First-principles data

With PBE, we obtain for P_C in trigonal TaHf5CN5 [P3m1] (1 of 4 replaced) (remark: doubtful: the cells may differ in a second way, such as a distortion that only some of them made, so their differences needn't come from the stated change) a DOS within ~0.4 eV of EF of 0.273 states/eV per atom.
Calculations on As_Se (site 2 of 4) in trigonal WSSe [P3m1] (1 of 12 replaced) with HSEsol yield a theoretical largest spacing between adjacent energy levels near the Fermi level of 0.651 eV and a theoretical electronic gap between occupied and empty levels of 0.000 eV. When WSSe (P3m1) is measured, the optical gap is 1.84 eV (film, 1 layer, photoluminescence band centre).
With r²SCAN, we obtain for V_Al^{×} in trigonal InAlSb2 [P3m1] (36-atom host supercell, chemical potentials taken from the elemental phases) (remark: doubtful: it includes the strain energy of another functional's geometry) an E_f of 2.64 eV.
Calculations on Mo_Ta^{×} in trigonal TaMoS3Se [P3m1] (24 atoms per supercell) with r²SCAN (remark: doubtful) yield a DOS within ~0.4 eV of EF of 0.275 states/eV per atom.
With PBEsol, we obtain for Si_N (site 6 of 7) in rhombohedral YSc3Al3N7 [R3m] (14.3% Si doping) a unit-cell parameter a of 3.071 Å, a unit-cell parameter c of 58.10 Å, a mean dopant–neighbour distance over the 6 closest atoms of 2.853 Å and a lattice volume change on a per-atom basis of 8.914 %.
Calculations on a free-standing 2D crystal of monoclinic HfPtSSe3 [Pm] (1 ML) with HSEsol (remark: doubtful) yield an electron affinity χ of 4.65 eV.
Calculations on the (110) surface of KNaSe [F-43m] (7.7 Å film) with PBE+D3(BJ) yield a theoretical Eg^dir of 2.008 eV.
Calculations on a neutral Li interstitial in SrCuO2 [Cmcm] (32-atom cell) with PBEsol yield a largest displacement magnitude among host-lattice atoms of 0.164 Å.